First-principles data

Compound  Space group  System  Method  Remark  Result  measured
4H-carborundum  -  Na dopant on a C site, 4H crystal, +3 charged defects at 1E20 cm^-3, Na relaxes away from the C h-site, interstitial-like with an adjacent vacancy, no scattering by free electrons or holes, direction-averaged  r²SCAN + T-matrix and Boltzmann transport  this method missed its lab check on dopants that give free carriers; the defect's scattering is probably a little low  lattice contribution to the thermal conductivity at 200 K 207 W/mK; lattice contribution to the thermal conductivity at 400 K 107 W/mK; lattice contribution to the thermal conductivity at 600 K 77.8 W/mK  -
bixbyite In2O3  Ia-3  vacancy on In's site, C2-symmetric In site, charge -3, no free-carrier scattering, 1e20 defects/cm³  HSE06 (partly with r²SCAN force constants) + T-matrix and Boltzmann transport  the same calculation in r2SCAN missed its lab check on dopants that give free carriers; the defect's scattering is probably a little low; the change in the bonds probably reaches beyond the atoms calculated; a lower structure may have been missed; this charge state may not be the stable one  lattice contribution to the thermal conductivity at 200 K 14.8 W/mK; lattice contribution to the thermal conductivity at 400 K 7.68 W/mK; lattice contribution to the thermal conductivity at 600 K 5.48 W/mK  -
beta-Ga2O3  C2/m  As on O's site, threefold (two tetrahedral Ga neighbors) O site, charge +1, no free-carrier scattering, 1e20 defects/cm³, averaged over directions  r²SCAN + T-matrix and Boltzmann transport  this method missed its lab check on dopants that give free carriers; the defect's scattering is probably a little low  lattice contribution to the thermal conductivity at 200 K 20.8 W/mK; lattice contribution to the thermal conductivity at 400 K 10.8 W/mK; lattice contribution to the thermal conductivity at 600 K 7.43 W/mK  -
magnesia  -  Pt dopant on a Mg site, 1×10²⁰ cm⁻³ of defects in the +2 charge state, neglecting phonon-carrier scattering  HSE06 (partly with r²SCAN force constants) + T-matrix and Boltzmann transport  the same calculation in r2SCAN missed its lab check on dopants that give free carriers; the defect's scattering is probably a little low  lattice contribution to the thermal conductivity at 200 K 47.8 W/mK; lattice contribution to the thermal conductivity at 400 K 28.6 W/mK; lattice contribution to the thermal conductivity at 600 K 19.6 W/mK  -
alpha-Al2O3  R-3c  Co on Al's site, charge -1, 3 unpaired electrons, no free-carrier scattering, 1e20 defects/cm³, averaged over directions  r²SCAN + T-matrix and Boltzmann transport  this method missed its lab check on dopants that give free carriers; the defect's scattering is probably a little low; leaves out scattering by the defect's spin or reorientation  lattice contribution to the thermal conductivity at 200 K 57.0 W/mK; lattice contribution to the thermal conductivity at 400 K 23.6 W/mK; lattice contribution to the thermal conductivity at 600 K 15.7 W/mK  -
wurtzite AlN  P63mc  Na on Al's site, charge -2, no free-carrier scattering, 1e20 defects/cm³, averaged over directions  HSE06 (partly with r²SCAN force constants) + T-matrix and Boltzmann transport  the same calculation in r2SCAN missed its lab check on dopants that give free carriers; the defect's scattering is probably a little low  lattice contribution to the thermal conductivity at 200 K 276 W/mK; lattice contribution to the thermal conductivity at 400 K 132 W/mK; lattice contribution to the thermal conductivity at 600 K 90.1 W/mK  -
gallium(III) arsenide  -  Sb dopant on an As site, defect conc. 1E20/cm³, charge 0  PBEsol (partly with r²SCAN force constants) + T-matrix and Boltzmann transport  the same calculation in r2SCAN missed its lab check  lattice contribution to the thermal conductivity at 200 K 43.9 W/mK; lattice contribution to the thermal conductivity at 400 K 21.7 W/mK; lattice contribution to the thermal conductivity at 600 K 14.1 W/mK  -
monoclinic hafnium dioxide  -  As dopant on an O site, three-coordinate oxygen site with arsenic relaxed off center, charge state -1, defect density 1 × 10^20 cm^-3, without electron-phonon scattering, orientationally averaged  HSE06 (partly with r²SCAN force constants) + T-matrix and Boltzmann transport  the same calculation in r2SCAN missed its lab check on dopants that give free carriers; the defect's scattering is probably a little low; the host's anharmonic force constants fit less well than usual  lattice contribution to the thermal conductivity at 200 K 13.1 W/mK; lattice contribution to the thermal conductivity at 400 K 7.45 W/mK; lattice contribution to the thermal conductivity at 600 K 5.40 W/mK  -
cadmium(II) telluride  -  -  PBEsol (partly with r²SCAN force constants) + Boltzmann transport (3- and 4-phonon and isotope scattering)  well above measurements, though those samples conduct poorly  lattice contribution to the thermal conductivity at 200 K 10.5 W/mK; lattice contribution to the thermal conductivity at room temperature 6.16 W/mK; lattice contribution to the thermal conductivity at 400 K 4.20 W/mK; lattice contribution to the thermal conductivity at 600 K 2.39 W/mK  thermal conductivity = 7.5 W/(m K) (300 K)
beta-Si3N4  P63/m  P on Si's site, charge -1, P relaxed off the site, like an interstitial beside a vacancy, no free-carrier scattering, 1e20 defects/cm³, averaged over directions  PBEsol (partly with r²SCAN force constants) + T-matrix and Boltzmann transport  the same calculation in r2SCAN missed its lab check on dopants that give free carriers; the defect's scattering is probably a little low; this method makes the pure crystal's conductivity far too high  lattice contribution to the thermal conductivity at 200 K 136 W/mK; lattice contribution to the thermal conductivity at 400 K 70.6 W/mK; lattice contribution to the thermal conductivity at 600 K 48.5 W/mK  -
cubic diamond (carbon)  -  Li substitutional, charge state +1, 2 unpaired electrons, off-center Li, free-carrier scattering neglected, defect concentration 1 × 10²⁰ cm⁻³  r²SCAN + T-matrix and Boltzmann transport  this method missed its lab check on dopants that give free carriers; leaves out scattering by the defect's spin or reorientation; rough, as an atom is too loosely held to be harmonic  lattice contribution to the thermal conductivity at 200 K 1210 W/mK; lattice contribution to the thermal conductivity at 400 K 516 W/mK; lattice contribution to the thermal conductivity at 600 K 425 W/mK  -
germanium  -  Se substitutional, net charge +1, 1 unpaired e⁻, 1E20 defects/cc, free-carrier scattering omitted  HSE06 (partly with r²SCAN force constants) + T-matrix and Boltzmann transport  the same calculation in r2SCAN missed its lab check on dopants that give free carriers; leaves out scattering by the defect's spin or reorientation; from a small supercell, whose images affect the defect strongly  lattice contribution to the thermal conductivity at 200 K 54.2 W/mK; lattice contribution to the thermal conductivity at 400 K 31.4 W/mK; lattice contribution to the thermal conductivity at 600 K 22.3 W/mK  -